* WSrBa₂O₆ (C2/m): r2SCAN formation energy per atom -3.00 eV/atom
* BaSc(BO3)(CO3) (P21/m): r2SCAN formation energy per atom -2.83 eV/atom
* SnTl₄S₄ (P-42₁c): r2SCAN formation energy per atom -0.49 eV/atom
* CrO₂H (Pmn2₁): r²SCAN+U+rVV10 formation energy per atom -1.93 eV/atom [expt.: Cr2O3(H2O) (phase not stated): formation enthalpy = -358 kcal/mol (298 K)]
* AgSrTeF (P4/nmm): r²SCANh formation energy per atom -2.20 eV/atom
* Mn2FeReO6 (P21/c): r2SCAN formation energy per atom -1.75 eV/atom
* β-BiKSe₂: r²SCAN+rVV10 formation energy per atom -0.93 eV/atom
* FeCuRb₂S₄ (Fddd): r2SCAN formation energy per atom -0.82 eV/atom
* Tl₄SiS₄ (Cc): HSEsol formation energy per atom -0.56 eV/atom
* CrNaRb₂Cl₆ (Fm-3m): r²SCAN+U+rVV10 formation energy per atom -1.94 eV/atom
* PuCr₂O₇ (Cmc2₁): r2SCAN formation energy per atom -2.33 eV/atom
* wurtzite MnO: r²SCANh formation energy per atom -2.01 eV/atom [expt.: MnO (Fm-3m): formation enthalpy = -385.2 kJ/mol, or -1.996 eV/atom (powder, tabulated thermochemical value)]
* As₂Te₂Se (Cm): r²SCAN+D4 formation energy per atom 0.01 eV/atom
* Be2As2O7 (P-3): r²SCAN+rVV10 formation energy per atom -1.83 eV/atom
* MgLi₂S₂ (P3m1): HSE06 formation energy per atom -1.45 eV/atom
* Ga₂IrZr (Cmcm), no spin: r2SCAN formation energy per atom -0.77 eV/atom
* SbAs₃ (R3): r²SCAN+rVV10 formation energy per atom 0.05 eV/atom
* CrI2 (P-31c): r²SCAN+rVV10 formation energy per atom -0.54 eV/atom [expt.: CrI2 (phase not stated): formation enthalpy = -158.2 kJ/mol (298 K)]
* SrKAs (P6₃/mmc): optB86b-vdW formation energy per atom -0.87 eV/atom
* Rh₂CaSi₂ (I4/mmm): r2SCAN formation energy per atom -1.04 eV/atom
* NiAlO2 (R-3m): r2SCAN formation energy per atom -2.24 eV/atom
* Ag₂NaPO₄ (I-42m): HSE06 formation energy per atom -1.50 eV/atom
* Ag₂RaGeS₄ (I-42m): r2SCAN formation energy per atom -0.91 eV/atom
* Hf₂NiTe₄ (Cm): r²SCAN+rVV10 formation energy per atom -0.85 eV/atom
* NiMn₂Ca₃Si₃ (P4/nmm): r2SCAN formation energy per atom -0.54 eV/atom
* Rb2NbSCl5 (I4mm): r²SCANh formation energy per atom -1.84 eV/atom
* Sc₄Ba₃O₉ (I4/mmm): r2SCAN formation energy per atom -3.49 eV/atom
* NiCo₃MgSc (R3m): r2SCAN formation energy per atom -0.21 eV/atom
* Sr₂As (R-3m): r2SCAN formation energy per atom -1.05 eV/atom
* BiIrLu (F-43m): PBE formation energy per atom -0.58 eV/atom
* CrVTeBr3 (Pm): r²SCAN+U+rVV10 formation energy per atom -0.87 eV/atom
* AlLiSiO₄ (I-4): HSE06 formation energy per atom -2.86 eV/atom [expt.: AlLiSiO4 (eucryptite): formation enthalpy = -2115 kJ/mol (298 K)]